Simulation summary

Formula; Symmetry; Case; Theory; Remark; Computed electronic band gap [eV]; measured
FeCoB; Fmmm; (110) surface, 7.1 Å film; r²SCAN; -; 0.00; -
ZrTaNbMo3C6; Pm; -; PBE; -; 0.00; -
CdCaS2O8 (010); #38; 10.4 Å film; HSE06@PBE; -; 5.57; -
β-Ga2O3; C2/m; (100) surface, 18.2 Å film; PBE; -; 2.04; bulk Ga2O3 (β, C2/m): optical gap 4.7 eV (single crystal, (100) face, UV transmission)
alpha-cristobalite-like CO2 (100); -; 8.2 Å film; PBE; -; 5.01; -
NaSb (001); #14; 5.5 Å film; HSE06@PBE; -; 1.69; bulk NaSb (monoclinic, P21/c): band gap 0.8 eV (approximate)
Li2SeS; P63mc; -; PBE0@PBE; -; 2.10; -
TiNb2TaO8; Pm; -; SCAN; -; 0.00; -
CdTe (110); -; 7.0 Å film; HSE06@PBE; -; 2.13; bulk CdTe (F-43m): band gap 1.51 eV (single crystal, 300 K, optical absorption)
BiSbTe3; R3m; sheet, 1 layer; HSE06+D3(BJ); -; 1.22; -
AlIn2PAs2 (010); #8; 8.4 Å film; PBE; -; 1.26; -
anatase HfO2 (001); -; 7.9 Å film; HSE06; -; 5.23; bulk HfO2 (phase not stated): band gap 6.07 eV
ordered Hf0.5Zr0.5S2; #12; two-dimensional crystal, 1 layer; PBE+D3(BJ); -; 1.09; -
ZnTe; -; -; PBE0@PBE; -; 2.66; band gap 2.26 eV (cubic, 300 K)
ordered MgI0.75Br1.25; -; two-dimensional crystal; revPBE; -; 4.17; -
Sn4Ni3 (110); #12; 7.6 Å film; optB88-vdW; -; 0.00; bulk Sn4Ni3 (C2/m): band gap 0 eV (metallic, no gap)
chalcopyrite AlCuSe2; -; -; PBE0+D3(BJ); -; 2.76; band gap 2.7 eV (chalcopyrite, direct)
Fe2BaS3 (110); #63; 6.8 Å film; PBE; doubtful; 0.00; bulk Fe2BaS3 (Cmcm): band gap 0.16 eV (Arrhenius fit of resistivity)
Si3Ge3N8; R-3m; -; PBE; -; 2.55; -
ordered Sn0.5Ge0.5S0.5Se0.5; #6; two-dimensional crystal, 2 layers; GLLB-SC; -; 1.62; -
SnGeSeO3; -; two-dimensional crystal; HSE06; -; 3.17; -
In2Ga3As5; Cm; (010) surface, 4.1 Å film; PBEsol; -; 1.49; Ga0.6In0.4As (alloy, F-43m): band gap 0.9 eV (polycrystal, direct, n-type, extrapolated to 0 K, optical absorption)
SrBaPI (11-20); #160; 9.2 Å film; LDA; -; 1.18; -
Co7Fe; #187; -; PBE; -; 0.00; -